Relaxed structures from a DFT study of Cu on Bi's site in SrBi2Ta2O9 (Cmc21)

They can include metastable forms and reference structures, such as a clean host or a free molecule. Learned potentials proposed many of the starting structures, and made any amorphous part.

A periodic cell (15 Bi, 1 Cu, 72 O, 8 Sr and 16 Ta atoms), relaxed in DD-RSH-CAM with forces of up to 0.21 eV/Å left:
112
Lattice="0 0 -11.1166 0 11.1055 -5.5583 12.5713 -2.7764 0" pbc="T T T"
O 1.651 8.373 -15.452
O 10.485 8.373 -15.516
O 6.244 8.458 -15.114
O 12.557 3.956 -14.151
O 3.874 7.31 -14.159
O 8.658 4.551 -14.118
Ta 10.486 4.2 -14.024
Ta 2.03 6.961 -14.034
Sr 12.555 6.976 -14.017
Bi 7.529 6.695 -13.431
Bi 4.977 9.487 -13.397
Bi 4.989 3.929 -13.269
O 1.703 2.766 -12.662
O 10.557 2.763 -12.726
O 1.988 5.541 -12.729
O 10.88 5.54 -12.668
O 1.651 8.311 -12.677
O 10.515 8.303 -12.723
O 6.313 2.604 -12.288
O 6.318 5.371 -12.313
O 6.169 8.095 -12.336
O 8.682 1.103 -11.399
O 3.894 3.993 -11.403
O 8.658 6.606 -11.384
O 3.863 9.38 -11.416
O 0.01 4.399 -11.288
O 12.541 7.172 -11.301
Ta 2.027 9.724 -11.251
Sr 12.568 -1.371 -11.229
Ta 10.496 1.402 -11.242
Ta 2.059 4.187 -11.227
Sr 12.551 4.163 -11.245
Ta 10.483 6.946 -11.238
Cu 6.226 1.415 -10.928
Bi 5.043 7.057 -10.667
Bi 7.579 -1.339 -10.591
Bi 7.569 4.327 -10.623
O 2.058 0.041 -9.92
O 10.858 0.048 -9.892
O 1.729 2.819 -9.873
O 10.501 2.839 -9.938
O 2.071 5.627 -9.926
O 10.856 5.592 -9.885
O 1.656 8.367 -9.895
O 10.474 8.392 -9.939
O 6.405 0.17 -9.65
O 6.384 2.736 -9.679
O 6.322 5.665 -9.585
O 6.186 8.457 -9.592
O 8.649 -1.099 -8.65
O 12.522 -1.598 -8.585
O 12.554 3.952 -8.551
O 8.651 4.541 -8.555
Ta 10.523 -1.371 -8.465
Ta 2.081 1.419 -8.461
Sr 12.544 1.416 -8.465
Ta 10.493 4.191 -8.456
Ta 2.017 6.987 -8.45
Sr 12.548 6.984 -8.466
O 3.864 7.467 -8.502
O 3.861 1.784 -8.277
Bi 4.944 3.691 -7.964
Bi 7.555 1.147 -7.861
Bi 7.494 6.661 -7.818
Bi 4.891 9.38 -7.846
O 1.964 -0.032 -7.162
O 10.501 2.748 -7.164
O 2.034 5.536 -7.173
O 10.502 8.308 -7.175
O 10.843 -0.017 -7.117
O 1.569 2.761 -7.116
O 10.885 5.537 -7.111
O 1.602 8.319 -7.111
O 6.359 -0.252 -6.812
O 6.261 2.548 -6.815
O 6.214 8.186 -6.766
O 6.282 5.367 -6.724
O 3.852 3.733 -5.933
O 3.83 9.272 -5.873
O 8.659 1.015 -5.787
O 12.55 1.635 -5.757
O 8.658 6.6 -5.814
O 12.555 7.202 -5.761
Sr 12.551 -1.395 -5.682
Ta 10.48 1.392 -5.674
Ta 2.034 4.149 -5.709
Sr 12.548 4.156 -5.673
Ta 10.489 6.944 -5.686
Ta 2.024 9.733 -5.673
Bi 7.498 -1.267 -5.083
Bi 7.467 4.322 -5.11
Bi 5.022 7.065 -5.07
Bi 5.004 1.548 -5.045
O 2.03 0.041 -4.378
O 10.472 2.824 -4.38
O 2.07 5.585 -4.396
O 10.879 0.042 -4.329
O 1.67 2.812 -4.337
O 10.869 5.596 -4.337
O 6.342 0.13 -4.003
O 6.246 2.88 -4.026
O 6.31 5.692 -3.983
O 3.883 1.736 -3.07
O 12.551 -1.588 -2.987
O 8.651 -0.954 -2.992
Ta 10.502 -1.356 -2.9
Ta 2.051 1.415 -2.899
Sr 12.568 1.426 -2.9
Bi 7.609 1.14 -2.448
O 2.03 -0.029 -1.61
O 10.89 -0.009 -1.549
O 6.329 0.093 -1.078

A periodic cell (15 Bi, 1 Cu, 72 O, 8 Sr and 16 Ta atoms, charge -1, net moment 1 μB), relaxed in DD-RSH-CAM with forces of up to 0.14 eV/Å left:
112
Lattice="0 0 -11.1166 0 11.1055 -5.5583 12.5713 -2.7764 0" pbc="T T T"
O 1.661 8.362 -15.454
O 10.505 8.369 -15.511
O 6.233 8.463 -15.119
O 3.876 7.298 -14.164
O 12.553 3.944 -14.136
O 8.673 4.553 -14.139
Ta 10.495 4.19 -14.024
Ta 2.046 6.953 -14.035
Sr 0.003 9.75 -14.016
Bi 7.522 6.711 -13.426
Bi 5.034 9.53 -13.432
Bi 4.998 3.943 -13.322
O 10.517 2.744 -12.726
O 1.69 2.761 -12.661
O 1.986 5.535 -12.721
O 10.89 5.524 -12.663
O 1.661 8.305 -12.676
O 10.532 8.285 -12.725
O 6.247 2.577 -12.369
O 6.201 8.13 -12.351
O 6.336 5.366 -12.339
O 8.654 1.063 -11.351
O 3.888 3.971 -11.41
O 8.676 6.594 -11.372
O 3.874 9.359 -11.392
O 12.553 1.608 -11.3
O 12.558 7.168 -11.318
Ta 2.048 9.712 -11.251
Sr 12.569 -1.377 -11.227
Ta 10.482 1.391 -11.239
Sr 12.569 4.143 -11.241
Ta 2.064 4.172 -11.234
Ta 10.506 6.934 -11.239
Cu 6.051 1.436 -10.856
Bi 7.584 -1.275 -10.577
Bi 7.584 4.367 -10.599
Bi 5.031 7.14 -10.634
O 2.062 0.032 -9.915
O 10.858 0.041 -9.885
O 1.719 2.805 -9.877
O 10.487 2.833 -9.941
O 2.031 5.601 -9.926
O 10.891 5.587 -9.887
O 1.661 8.355 -9.893
O 10.507 8.376 -9.942
O 6.379 2.881 -9.566
O 6.34 5.723 -9.585
O 6.201 8.516 -9.564
O 6.383 0.099 -9.535
O 12.545 -1.602 -8.572
O 8.675 -1.09 -8.601
O 8.685 4.59 -8.586
O 3.875 7.355 -8.569
Ta 10.539 -1.38 -8.457
Ta 2.116 1.419 -8.464
Sr 12.564 1.404 -8.464
O 12.549 3.935 -8.539
Ta 10.518 4.183 -8.453
Ta 2.059 6.969 -8.455
Sr 12.569 6.973 -8.461
O 3.891 1.795 -8.347
Bi 5.037 3.757 -8.051
Bi 7.539 1.148 -7.883
Bi 7.512 6.708 -7.837
Bi 5.018 9.545 -7.798
O 2.008 -0.031 -7.156
O 10.476 2.738 -7.166
O 2.046 5.524 -7.156
O 10.504 8.289 -7.176
O 10.869 -0.028 -7.106
O 1.607 2.755 -7.11
O 10.903 5.526 -7.102
O 1.645 8.31 -7.11
O 6.346 -0.214 -6.78
O 6.242 2.563 -6.81
O 6.325 5.349 -6.79
O 6.218 8.17 -6.762
O 8.673 0.988 -5.77
O 12.543 1.629 -5.764
O 3.862 3.716 -5.813
O 8.678 6.587 -5.821
O 12.569 7.197 -5.766
O 3.868 9.312 -5.829
Sr 12.568 -1.403 -5.683
Ta 10.495 1.382 -5.673
Ta 2.062 4.138 -5.702
Sr 12.57 4.145 -5.674
Ta 10.504 6.939 -5.685
Ta 2.049 9.727 -5.677
Bi 7.528 -1.208 -5.077
Bi 5.001 1.614 -5.107
Bi 7.493 4.343 -5.126
Bi 5.022 7.097 -5.087
O 2.034 0.03 -4.373
O 10.484 2.818 -4.38
O 2.052 5.579 -4.386
O 10.897 0.032 -4.32
O 1.643 2.803 -4.329
O 10.888 5.592 -4.332
O 6.337 0.165 -3.99
O 6.241 2.921 -4.043
O 6.337 5.721 -4.026
O 3.873 1.756 -3.07
O 12.559 -1.606 -2.966
O 8.668 -1.001 -3.027
Ta 10.503 -1.367 -2.901
Ta 2.054 1.411 -2.907
Sr 12.567 1.418 -2.896
Bi 7.541 1.19 -2.399
O 2.056 -0.032 -1.602
O 10.869 -0.024 -1.542
O 6.328 -0.072 -1.156

A periodic cell (15 Bi, 1 Cu, 72 O, 8 Sr and 16 Ta atoms, charge -2), relaxed in DD-RSH-CAM with forces of up to 0.14 eV/Å left:
112
Lattice="0 0 -11.1166 0 11.1055 -5.5583 12.5713 -2.7764 0" pbc="T T T"
O 10.516 8.367 -15.508
O 1.656 8.358 -15.448
O 6.207 8.468 -15.154
O 3.87 7.271 -14.169
O 12.544 3.94 -14.121
O 8.672 4.544 -14.141
Ta 10.494 4.182 -14.026
Ta 2.048 6.953 -14.033
Sr 0.005 9.755 -14.014
Bi 5.077 9.584 -13.504
Bi 7.524 6.714 -13.431
Bi 5 3.937 -13.34
O 10.497 2.736 -12.722
O 1.69 2.76 -12.654
O 1.977 5.533 -12.716
O 10.89 5.519 -12.665
O 1.667 8.303 -12.672
O 10.536 8.284 -12.725
O 6.191 2.563 -12.359
O 6.331 5.38 -12.35
O 6.221 8.163 -12.392
O 3.89 3.99 -11.393
O 8.686 6.594 -11.376
O 3.877 9.355 -11.362
O 8.657 1.016 -11.329
O 12.541 1.603 -11.306
O 12.567 7.164 -11.333
Ta 2.064 9.709 -11.253
Sr 0.002 1.39 -11.222
Ta 10.489 1.382 -11.236
Ta 2.068 4.166 -11.237
Sr 0.003 6.917 -11.247
Ta 10.514 6.927 -11.242
Cu 5.607 1.51 -10.723
Bi 5.043 7.172 -10.686
Bi 7.543 -1.197 -10.619
Bi 7.557 4.34 -10.566
O 2.074 0.027 -9.912
O 10.875 0.037 -9.882
O 1.72 2.801 -9.878
O 10.479 2.826 -9.94
O 2 5.591 -9.927
O 10.916 5.58 -9.893
O 1.657 8.352 -9.891
O 10.543 8.363 -9.944
O 6.34 5.758 -9.599
O 6.207 8.538 -9.582
O 6.32 0.058 -9.481
O 6.454 2.983 -9.355
O 12.559 -1.601 -8.563
O 8.691 -1.067 -8.592
O 8.713 4.628 -8.607
O 3.876 7.304 -8.611
Ta 10.528 -1.378 -8.457
Ta 2.128 1.418 -8.464
O 12.548 3.925 -8.537
Sr 0.001 4.171 -8.458
Ta 10.529 4.183 -8.456
Ta 2.062 6.961 -8.462
Sr 0.006 9.749 -8.462
O 3.898 1.799 -8.353
Bi 7.47 1.209 -7.955
Bi 5.048 3.84 -7.998
Bi 7.526 6.72 -7.858
Bi 5.042 9.527 -7.86
O 2.023 -0.031 -7.151
O 10.469 2.74 -7.165
O 2.051 5.523 -7.153
O 10.511 8.286 -7.175
O 10.881 -0.029 -7.1
O 1.622 2.757 -7.103
O 10.915 5.523 -7.101
O 1.658 8.303 -7.113
O 6.315 -0.161 -6.783
O 6.217 2.578 -6.751
O 6.354 5.327 -6.813
O 6.179 8.099 -6.799
O 12.543 1.635 -5.769
O 3.859 3.749 -5.762
O 8.687 6.585 -5.832
O 3.87 9.294 -5.811
O 0.003 9.967 -5.765
O 8.677 0.984 -5.747
Sr 0.003 1.364 -5.691
Ta 10.49 1.376 -5.678
Ta 2.056 4.139 -5.694
Sr 0 6.921 -5.67
Ta 10.508 6.939 -5.686
Ta 2.066 9.722 -5.677
Bi 7.542 -1.139 -5.1
Bi 5.004 1.609 -5.12
Bi 7.494 4.321 -5.117
Bi 5.012 7.094 -5.106
O 2.036 0.028 -4.367
O 10.492 2.815 -4.38
O 2.024 5.581 -4.38
O 10.916 0.028 -4.324
O 1.635 2.8 -4.324
O 10.886 5.589 -4.331
O 6.333 0.195 -4.007
O 6.219 2.942 -4.037
O 6.349 5.728 -4.046
O 8.69 -1.04 -3.08
O 3.868 1.762 -3.053
O 12.569 -1.613 -2.958
Ta 10.508 -1.372 -2.909
Ta 2.056 1.406 -2.904
Sr 12.566 1.415 -2.896
Bi 7.483 1.216 -2.293
O 2.059 -0.035 -1.594
O 10.868 -0.03 -1.544
O 6.398 -0.26 -1.268

A periodic cell (16 Bi, 72 O, 8 Sr and 16 Ta atoms), relaxed in DD-RSH-CAM with forces of up to 0.20 eV/Å left:
112
Lattice="0 0 -11.1166 0 11.1055 -5.5583 12.5713 -2.7764 0" pbc="T T T"
O 1.68 8.344 -15.453
O 10.515 8.35 -15.5
O 6.24 8.488 -15.105
O 8.674 4.5 -14.154
O 3.893 7.279 -14.159
O 12.569 3.936 -14.104
Ta 10.508 4.167 -14.022
Ta 2.06 6.945 -14.024
Sr -0.001 9.722 -14.018
Bi 5.027 3.982 -13.374
Bi 7.517 6.765 -13.4
Bi 5.025 9.543 -13.372
O 1.678 2.734 -12.668
O 10.518 2.725 -12.727
O 2.05 5.499 -12.73
O 10.881 5.513 -12.669
O 1.686 8.286 -12.67
O 10.522 8.278 -12.724
O 6.235 2.606 -12.329
O 6.329 5.387 -12.328
O 6.226 8.156 -12.334
O 8.674 1.03 -11.373
O 3.894 3.802 -11.376
O 8.671 6.579 -11.351
O 3.896 9.365 -11.378
O -0.001 4.379 -11.33
O 0.006 9.927 -11.335
Sr 12.569 -1.414 -11.241
Ta 10.509 1.371 -11.242
Ta 2.057 4.149 -11.242
Sr 0 6.916 -11.242
Ta 10.501 6.919 -11.243
Ta 2.053 9.7 -11.241
Bi 7.533 -1.201 -10.598
Bi 5.032 1.569 -10.597
Bi 7.545 4.362 -10.606
Bi 5.031 7.126 -10.598
O 2.05 0.026 -9.946
O 10.887 0.015 -9.894
O 1.681 2.791 -9.894
O 10.522 2.8 -9.943
O 2.05 5.578 -9.945
O 10.895 5.566 -9.896
O 1.687 8.344 -9.893
O 10.532 8.351 -9.944
O 6.341 0.169 -9.552
O 6.23 2.953 -9.542
O 6.327 5.713 -9.542
O 6.234 8.499 -9.543
O 12.569 -1.625 -8.554
O 8.674 -1.05 -8.593
O 3.895 1.728 -8.598
O 8.68 4.515 -8.599
O 3.895 7.276 -8.591
Ta 10.51 -1.388 -8.462
Ta 2.06 1.389 -8.463
Sr -0.001 4.171 -8.462
Ta 10.513 4.167 -8.462
O 0 6.701 -8.549
Ta 2.061 6.943 -8.46
Sr 12.57 6.947 -8.463
Bi 7.539 1.204 -7.823
Bi 5.048 3.992 -7.834
Bi 7.545 6.762 -7.822
Bi 5.038 9.545 -7.828
O 2.054 -0.051 -7.172
O 10.513 2.724 -7.169
O 2.054 5.496 -7.171
O 10.517 8.279 -7.169
O 10.887 -0.044 -7.111
O 1.681 2.732 -7.112
O 10.894 5.51 -7.111
O 1.679 8.286 -7.109
O 6.329 -0.165 -6.77
O 6.24 2.61 -6.777
O 6.335 5.388 -6.772
O 6.24 8.165 -6.771
O 8.675 1.026 -5.812
O 12.566 1.601 -5.779
O 3.893 3.796 -5.806
O 8.676 6.585 -5.826
O 12.568 7.157 -5.771
O 3.896 9.352 -5.81
Sr -0.001 1.358 -5.678
Ta 10.513 1.368 -5.684
Ta 2.062 4.143 -5.685
Sr 0 6.913 -5.678
Ta 10.514 6.923 -5.686
Ta 2.062 9.699 -5.685
Bi 5.028 7.132 -5.051
Bi 7.545 -1.2 -5.035
Bi 5.035 1.58 -5.049
Bi 7.539 4.346 -5.049
O 2.047 0.024 -4.385
O 10.525 2.798 -4.384
O 2.037 5.574 -4.387
O 10.891 0.014 -4.336
O 1.677 2.79 -4.334
O 10.885 5.566 -4.335
O 6.334 0.167 -3.981
O 6.236 2.949 -3.991
O 6.342 5.728 -3.991
O 12.568 -1.624 -2.988
O 8.676 -1.056 -3.042
O 3.893 1.734 -3.038
Ta 10.515 -1.386 -2.905
Ta 2.06 1.394 -2.905
Sr -0.001 4.177 -2.902
Bi 7.533 1.214 -2.263
O 2.05 -0.053 -1.612
O 10.885 -0.04 -1.553
O 6.328 -0.162 -1.214

A periodic cell (15 Bi, 1 Cu, 72 O, 8 Sr and 16 Ta atoms, charge +3, net moment 1 μB), relaxed in HSE06 with forces of up to 0.49 eV/Å left:
112
Lattice="0 0 -11.1166 0 11.1055 -5.5583 12.5713 -2.7764 0" pbc="T T T"
O 10.472 8.417 -15.476
O 1.695 8.373 -15.439
O 6.302 8.446 -15.097
O 12.532 3.963 -14.164
O 8.639 4.498 -14.15
O 3.92 7.308 -14.09
Ta 10.515 4.172 -14.006
Sr 12.541 6.915 -14.037
Ta 2.066 6.976 -14.012
Bi 7.51 6.824 -13.533
Bi 4.945 9.466 -13.405
Bi 5.032 3.971 -13.316
O 10.516 2.724 -12.728
O 1.94 5.544 -12.73
O 1.657 8.322 -12.669
O 10.454 8.274 -12.729
O 1.778 2.76 -12.647
O 10.862 5.513 -12.65
O 6.194 2.532 -12.288
O 6.392 5.421 -12.346
O 6.237 8.152 -12.321
O 8.652 1.047 -11.364
O 3.941 4.152 -11.445
O 12.568 7.223 -11.362
O 3.913 9.3 -11.363
Sr 12.565 -1.36 -11.278
O 0.004 4.349 -11.261
Ta 10.478 1.391 -11.214
Ta 2.102 4.19 -11.227
O 8.67 6.488 -11.231
Sr 0.016 6.904 -11.226
Ta 10.564 6.958 -11.23
Ta 2.082 9.715 -11.236
Cu 5.785 1.237 -10.94
Bi 7.566 -1.357 -10.785
Bi 7.748 4.611 -10.75
Bi 5.003 7.042 -10.651
O 2.031 0.053 -9.953
O 1.806 2.812 -9.851
O 10.484 2.856 -9.949
O 2.061 5.636 -9.933
O 10.954 5.608 -9.883
O 1.687 8.387 -9.877
O 10.502 8.394 -9.944
O 10.856 0.02 -9.848
O 4.604 2.181 -9.67
O 6.401 0.082 -9.563
O 6.301 5.576 -9.552
O 6.245 8.398 -9.534
O 4.097 1.335 -8.807
O 8.689 4.655 -8.597
O 0.035 1.144 -8.489
Ta 1.903 1.37 -8.469
Sr 0.017 4.226 -8.476
Ta 10.527 4.218 -8.455
O 0.008 6.735 -8.525
O 3.935 7.327 -8.53
Ta 10.416 -1.347 -8.432
O 8.606 -0.976 -8.396
Ta 2.069 6.987 -8.448
Sr 0.01 9.774 -8.428
Bi 7.608 6.774 -7.852
Bi 4.992 9.503 -7.86
Bi 7.491 1.019 -7.808
Bi 4.986 4.219 -7.759
O 2.192 -0.039 -7.193
O 10.526 2.749 -7.192
O 2.08 5.515 -7.175
O 10.517 8.313 -7.171
O 10.941 -0.037 -7.106
O 1.815 2.742 -7.112
O 6.262 2.661 -7.074
O 10.883 5.551 -7.086
O 1.672 8.318 -7.091
O 6.239 -0.181 -6.697
O 6.258 5.532 -6.74
O 6.327 8.284 -6.71
O 8.646 1.057 -5.985
O 3.985 3.941 -5.815
O 0.009 4.387 -5.767
O 8.645 6.662 -5.838
O 3.918 9.334 -5.804
Ta 10.538 1.407 -5.712
Ta 2.098 4.191 -5.667
Sr 12.568 4.181 -5.677
Ta 10.513 6.963 -5.669
O 12.553 7.201 -5.739
Ta 2.087 9.72 -5.676
Sr 0.006 1.421 -5.616
Bi 5.039 7.115 -5.096
Bi 7.494 -1.311 -5.046
Bi 5.059 1.531 -5.021
Bi 7.63 4.34 -5.012
O 2.07 0.062 -4.408
O 10.446 2.82 -4.416
O 2.084 5.62 -4.388
O 10.814 0.057 -4.337
O 1.744 2.836 -4.332
O 10.823 5.604 -4.323
O 6.389 2.844 -4.045
O 6.36 5.729 -3.988
O 6.292 0.085 -3.929
O 3.951 1.707 -3.088
O 8.62 -1.05 -2.976
O 0.02 1.227 -2.986
Ta 10.476 -1.344 -2.891
Ta 2.095 1.411 -2.893
Sr 0.012 4.182 -2.865
Bi 7.568 1.231 -2.35
O 2.079 -0.051 -1.63
O 10.865 -0.014 -1.54
O 6.346 -0.119 -1.124
